DFT results

Within PBE+U, LiMn3O2F6 (P21/c) is found to have a unit cell dimension a of 5.597 Å, a cell length b of 4.773 Å, a length of lattice vector c of 10.29 Å and a lattice angle β of the conventional cell of 95.30 °.

Within LDA, AlScO₃ (R3̄) (remark: doubtful) is found to have a harmonic mean of the directional hole effective masses of 1.951 mₑ.

trigonal Se (P3221) (-2% uniaxial strain along [0001]) was studied in MACE-MPA-0+D3(BJ) (machine-learned potential) (remark: doubtful: it relaxed to a cell whose proportions differ from the given one's by over 8%), where its V/N equals 28.7 Å³ per atom. Experimentally, unstrained Se (P3121) has a volume of 27.26 Å³/atom (diffraction).

Al₂NiTi (Fm3̄m) was studied in GGA-PBE, where its ρ equals 4.692 g/cm3, its mean nearest-neighbour distance equals 2.642 Å, its unit cell dimension a equals 6.102 Å and its mean distance between the titanium site and the 8 closest atoms equals 2.642 Å.

Within LAK, Al₂PAs (R3m) is found to have a V/N of 22.1 Å³ per atom.

Within SevenNet-0 (machine-learned potential), ZnIn2O4 (Pnma) (at 6 GPa) is found to have a V/N of 12.7 Å³ per atom.

Within GGA-PBE, TaSi₂C₃ (P3m1) (biaxially strained by +0.5% in the (112̄0) plane) is found to have a lattice strain perpendicular to the (112̄0) planes of -0.233 %.

Within r²SCAN, VIr₃O₆ (R3) is found to have a highest spin moment of any atom of 1.823 μB.